- Sc (Fm-3m), Hf substituting for Sc, 1 in 27: r2SCAN lattice parameter a 4.638 Å, mean distance between the dopant and its 12 nearest neighbours 3.222 Å, per-atom volume change ΔV/V_0 -0.643 %
- Cd4ZnS3Se2 (Imm2): PBEsol lattice parameter a 4.105 Å, b-axis length 20.78 Å, lattice constant c 5.815 Å, density ρ 5.151 g/cm^3, average nearest-neighbor distance 2.471 Å, shortest interatomic distance d_min 2.334 Å
- pyrochlore Y2Mn2O7: PBEsol lattice parameter a 9.849 Å; vs experiment: a = 9.912 Å
- Sc3Al2N5 (I4/mmm), Ti substituting for Sc (site 2 of 2), 16.7% Ti: PBEsol lattice parameter a 3.047 Å, lattice constant c 21.47 Å, mean distance between the dopant and its 6 nearest neighbours 2.144 Å, per-atom volume change ΔV/V_0 -2.382 %
- gallium(III) phosphide (GaP), silicon substituting for gallium, 1-in-16 replacement: PBE lattice parameter a 5.496 Å, mean distance between the dopant and its 4 nearest neighbours 2.300 Å, per-atom volume change ΔV/V_0 -0.394 %
- tetragonal ordered Sn0.25Si0.25Ge0.5 (No. 115): PBEsol lattice parameter a 4.113 Å, lattice constant c 5.841 Å
- triclinic MgH4As2O8 (No. 2), phosphorus substituting for arsenic (site 1 of 2), 1-in-4 replacement: PBE lattice parameter a 5.525 Å, b-axis length 8.321 Å, lattice constant c 9.049 Å, mean distance between the dopant and its 4 nearest neighbours 1.553 Å, per-atom volume change ΔV/V_0 -2.134 %
- C15 HfZn2, copper substituting for zinc, with 6.25% copper: r2SCAN lattice parameter a 7.269 Å, mean distance between the dopant and its 6 nearest neighbours 2.538 Å, per-atom volume change ΔV/V_0 -0.537 %
- Cd2ZnS3 (P3m1), Hg substituting for Cd (site 1 of 2), 1 in 8: PBE lattice parameter a 4.072 Å, lattice constant c 10.07 Å, mean distance between the dopant and its 4 nearest neighbours 2.567 Å, per-atom volume change ΔV/V_0 0.221 %
- monoclinic aluminium tantalate (AlTaO4) (No. 12): PBE lattice parameter a 12.27 Å, b-axis length 3.812 Å, lattice constant c 6.514 Å, density ρ 6.224 g/cm^3, average nearest-neighbor distance 1.880 Å, lattice angle β of the conventional cell 107.7 degrees; vs experiment: a = 12.135, b = 3.776, c = 6.449 Å (database entry for the structure in Z. Anorg. Allg. Chem. 596, on the paper's own axes); AlTaO4 (alumotantite, Pbcn): density = 7.47 g/cm³
- GeSi2N4 (Fd-3m): PBEsol lattice parameter a 7.896 Å, density ρ 4.988 g/cm^3, average nearest-neighbor distance 1.872 Å, Ge–neighbour distance averaged over the 4 closest atoms 1.866 Å
- trigonal ThNiIn (No. 157), magnesium substituting for indium, 1-in-9 replacement: r2SCAN lattice parameter a 7.330 Å, lattice constant c 4.135 Å, mean distance between the dopant and its 12 nearest neighbours 3.090 Å, per-atom volume change ΔV/V_0 -0.206 %
- antimony(III) selenide (Sb2Se3), freestanding sheet: PBEsol lattice parameter a 3.998 Å, thickness t measured between outermost atomic centres 6.841 Å
- trigonal TiMoSSe3 (No. 156), antimony substituting for selenium (site 1 of 3), 1-in-12 replacement: PBE+D3(BJ) lattice parameter a 3.278 Å, lattice constant c 12.73 Å, mean distance between the dopant and its 3 nearest neighbours 2.918 Å, per-atom volume change ΔV/V_0 0.476 %
- Fe2Si (Fmmm): PBEsol lattice parameter a 3.762 Å, b-axis length 3.764 Å, lattice constant c 8.799 Å, density ρ 7.451 g/cm^3, average nearest-neighbor distance 2.356 Å, Fe–neighbour distance averaged over the 14 closest atoms 2.548 Å; vs experiment: Fe2Si (phase not stated): density = 7 g/cm³
- CuCrS2 (R3m), Sn substituting for Cr, 1 in 7: r2SCAN lattice parameter a 3.572 Å, lattice constant c 18.29 Å, mean distance between the dopant and its 7 nearest neighbours 2.674 Å, per-atom volume change ΔV/V_0 3.157 %